With GLLB-SC, we obtain for a sheet of WMoS4 an average electron effective mass of 0.37 mₑ.
With vdW-DF-C09, we obtain for AlYSi (Cmcm) (on the lattice of YAlGe) a density of electronic states g(E) within roughly 0.2 eV on either side of the Fermi level of 0.282 states/eV per atom.
Calculations on Sr2Sn2Se3Te3 (Cm) with PBEsol yield a mean atomic volume of 31.3 A^3/atom.
Calculations on HInO2 (Pmn21) with LDA yield a lattice constant a of 3.261 angstrom, a b-axis length of 4.497 angstrom, a unit cell dimension c of 5.239 angstrom, a crystallographic density Dx of 6.389 g/cm3, a mean distance to the closest neighbouring atom of 1.433 angstrom and a shortest distance between indium and a neighbouring atom of 2.152 angstrom. In experiments on it, a = 3.27, b = 4.56, c = 5.26 Å (diffraction, on the paper's own axes) and the density is 6.25 g/cm³ (X-ray density).